Measurements on La2ZnTiO6 (P21/c) find a band gap of 3.9 eV (powder, diffuse reflectance). r²SCAN predicts that La<sub>2</sub>ZnTiO<sub>6</sub> (#225) has a theoretical minimum direct energy gap of 3.123 eV. GGA-PBEsol gives LiPd<sub>2</sub>Cd (#225) a D(E) averaged from about 0.2 eV below to about 0.2 eV above E<sub>F</sub> of 0.187 states/eV per atom and a mean Fermi velocity ⟨v<sub>F</sub>⟩ of 10.12 10⁵ m/s. SCAN predicts that GaMn (#221) (remark: not the ground state) has a maximum site-projected spin moment of 3.338 μB. PBE0@PBE gives W<sub>3</sub>MoSe<sub>8</sub> (#187) (on the lattice of W3MoS8) a theoretical minimum direct energy gap of 2.837 eV. Stillinger-Weber (force field) predicts that Zn6SeS2Te3 (P31m) (remark: without LO-TO splitting) has a highest-frequency Γ mode without LO–TO splitting of 412 cm-1. PBE+D3(BJ) gives RePtS<sub>4</sub> (#10) a density ρ of 8.090 g/cm^3, an average nearest-neighbor distance ⟨d<sub>NN</sub>⟩ of 2.380 Å, a cell parameter a of 4.992 Å, a b lattice parameter of 3.316 Å, a c of 6.323 Å and a ∠(a, c) of the conventional cell of 92.24 °. GW (G0W0@PBEsol) predicts that InAlPSb (#25) has a theoretical minimum direct energy gap of 0.592 eV. GGA-PBE gives Ti<sub>2</sub>HfCN<sub>2</sub> (#156) (-1.5% biaxial strain in the (11-20) plane) a D(E) averaged from about 0.2 eV below to about 0.2 eV above E<sub>F</sub> of 0.348 states/eV per atom, a strain energy of 8.499 meV/atom and an average in-plane stress (σ<sub>xx</sub> + σ<sub>yy</sub>)/2 (tensile > 0) of -8.802 GPa. GGA-PBE predicts that ZnCdSn<sub>2</sub>O<sub>6</sub> (#8) (-0.75% uniaxial strain along [001]) has a cell parameter a of 11.68 Å, a b lattice parameter of 3.277 Å, a c of 7.771 Å, a density ρ of 6.027 g/cm^3, an average nearest-neighbor distance ⟨d<sub>NN</sub>⟩ of 2.053 Å and a distance from cadmium to the closest atom in its first coordination shell of 2.127 Å. GGA-PBEsol predicts that Sn2GeSi5 (P3m1) has a heat of formation of 0.14 eV per atom. rev-vdW-DF2 gives Pb<sub>4</sub>Sb<sub>2</sub>S<sub>5</sub>Te<sub>2</sub> (#166) a heat of formation of -0.49 eV per atom. DFT-LDA predicts that Ag<sub>3</sub>Co (#44) has a D(E) averaged from about 0.2 eV below to about 0.2 eV above E<sub>F</sub> of 1.011 states/eV per atom, a mean Fermi velocity ⟨v<sub>F</sub>⟩ of 2.684 10⁵ m/s, a degree of spin polarisation around E<sub>F</sub> of -66.76 % and a maximum site-projected spin moment of 1.591 μB. TPSS predicts that MoW<sub>2</sub>N<sub>3</sub> (#190) (+2% biaxial strain in the (11-20) plane) (remark: doubtful) has a strain energy of 14.48 meV/atom. GGA-PBE gives MgZn<sub>3</sub>O<sub>4</sub> (#156) (-3% uniaxial strain along [0001]) a volume of 12.2 Å³ per atom. AM05 predicts that HfZrO4 (Pc) (+2% uniaxial strain along [010], other dimensions held) has a theoretical VBM–CBM gap of 3.86 eV. DFT-LDA predicts that perovskite CsCaF<sub>3</sub> (remark: without LO-TO splitting) has a highest-frequency Γ mode without LO–TO splitting of 408 cm-1. SevenNet-l3i5 (machine-learned potential) predicts that W<sub>3</sub>Ti<sub>4</sub>MoSi<sub>8</sub> (#6) has a heat of formation of -0.46 eV per atom. r²SCAN predicts that GaAl<sub>3</sub>N<sub>4</sub> (#115) (-2.4% biaxial strain in the (110) plane) has a lattice strain Δd/d<sub>0</sub> of the (110) planes of 2.398 %. r²SCAN gives LaPd<sub>2</sub>P<sub>2</sub> (#139) (+1.2% biaxial strain in the (001) plane) a D(E) averaged from about 0.2 eV below to about 0.2 eV above E<sub>F</sub> of 0.296 states/eV per atom, a strain energy of 2.598 meV/atom and an average in-plane stress (σ<sub>xx</sub> + σ<sub>yy</sub>)/2 (tensile > 0) of 2.063 GPa. DFT-LDA predicts that ZrTiSe<sub>4</sub> (#10) (-1.5% biaxial strain in the (100) plane) has a D(E) averaged from about 0.2 eV below to about 0.2 eV above E<sub>F</sub> of 0.242 states/eV per atom, a strain energy of 4.586 meV/atom and an average in-plane stress (σ<sub>xx</sub> + σ<sub>yy</sub>)/2 (tensile > 0) of -2.209 GPa. PET-OMAD-S (machine-learned potential) predicts that ZrAg5Sn2 (Pmm2) (remark: doubtful: it relaxed to a cell whose proportions differ from the given one's by over 8%) has a VRH shear modulus G of 24.98 GPa, a VRH-averaged elastic modulus E of 69.08 GPa, an isotropic Poisson ratio (VRH) of 0.383, a longitudinal sound speed in the polycrystalline material of 3.696 km/s, a transverse wave speed c<sub>T</sub> in a polycrystalline solid of 1.611 km/s and an elastic-constant Debye temperature T<sub>D</sub> of 204.0 K. When AlN (P63mc) is measured, the volume is 10.43 Å³/atom (diffraction). DFT-LDA gives AlN (#194) a volume of 14.8 Å³ per atom. GGA-PBEsol gives YIn<sub>4</sub>N<sub>5</sub> (#87) (-1.5% biaxial strain in the (001) plane) a volume of 12.7 Å³ per atom. GGA-PBEsol predicts that InAl<sub>3</sub>Sb<sub>4</sub> (#25) has a volume of 28.9 Å³ per atom. When TiFe (Pm-3m) at ambient pressure is measured, the volume is 13.18 Å³/atom (diffraction). EAM (force field) gives B2 TiFe (at 2 GPa) a volume of 13.9 Å³ per atom. GGA-PBE predicts that Ge<sub>2</sub>Sn<sub>4</sub>S<sub>3</sub>Se<sub>3</sub> (#10) (remark: doubtful: it includes the strain energy of another functional's geometry) has a heat of formation of -0.30 eV per atom. GGA-PBE gives SrGa<sub>2</sub>P<sub>2</sub> (#194) (on the lattice of CaGa2P2) a bulk modulus B<sub>0</sub> of 78 GPa. SevenNet-l3i5 (machine-learned potential) predicts that L10 AuAg (#123) (+1% biaxial strain in the (100) plane, other dimensions held) has a strain energy of 2.646 meV/atom and an average in-plane stress (σ<sub>xx</sub> + σ<sub>yy</sub>)/2 (tensile > 0) of 2.286 GPa. GGA-PBE predicts that Co<sub>5</sub>Ag<sub>6</sub>Al (#156) has a net spin moment of 0.73 μ_B/atom. GGA-PBE predicts that Nb<sub>2</sub>W<sub>2</sub>SSe<sub>7</sub> (#6) has a D(E) averaged from about 0.4 eV below to about 0.4 eV above E<sub>F</sub> of 0.441 states/eV per atom. GW (G0W0@PBE) predicts that KNbO3 (Pm-3m) (-2.4% uniaxial strain along [111], other dimensions held) has a theoretical VBM–CBM gap of 2.43 eV. GGA-PBE gives InGaAl4N6 (P3m1) a CBM effective mass of 0.30 m0.